Compound; Symmetry; Theory; Remark; Result; observed
GaSn8Ge; P1; DFT (r2SCAN); -; magnetization M 0.00 μB/atom; -
IrSbS; Pmn21; hybrid DFT (HSE06); -; computed band gap 1.28 eV; -
RbGeI3; R3c; DFT (r2SCAN); -; electronic contribution to the dielectric constant from r2SCAN 5.03; -
orthorhombic Lu2IrPd; No. 26; DFT (r2SCAN); -; magnetization M 0.00 μB/atom; -
trigonal Y2RuI2; No. 164; r2SCAN+rVV10; -; average volume per atom 30.5 Å³/atom; -
chalcopyrite AgGaTe2; -; r2SCAN+rVV10; -; "mass density 5.96 g/cm3; E_compound − E_competing phases -25 meV atom⁻¹; cohesion energy 3.10 eV per atom"; density 6.08 g/cm³ (chalcopyrite, 298 K), cohesive energy 2.81 eV per atom (mass spectrometry)
cubic PtGeS; No. 198; DFT (r2SCAN); -; conduction-band effective mass 1.85 m_0; -
tetragonal Ba2RhO4; No. 139; r2SCAN, for the best-conducting or the mean polarisation; -; lowest plasmon energy for the most conductive or the average polarisation 1.15 eV; -
hexagonal CaCuGe; No. 187; DFT (r2SCAN); -; "spectral width of the transparent region above the lowest plasmon frequency 0.20 eV; width of the spectral range with hyperbolic behavior 0.29 eV; chroma √(a*² + b*²) 11; color coordinate L* 73; CIE a* 9; CIELAB b* -7"; -
rhombohedral RbBa3Bi4O12; No. 167; DFT (r2SCAN); -; average volume per atom 16.2 Å³/atom; -
orthorhombic InAlSiO4; No. 33; r2SCAN with independent particles and HSE06's gap, where absorption reaches 1 per μm; by direct transitions alone, 0.37 eV above the indirect gap; absorption onset (α = 1 μm⁻¹) 3.44 eV; -
rhombohedral RbIO3; No. 160; hybrid DFT (HSE06); -; "computed minimum direct energy gap 3.78 eV; computed band gap with SOC 3.59 eV"; optical gap 4.0 eV (at an unstated temperature), band gap 4.0 eV (powder)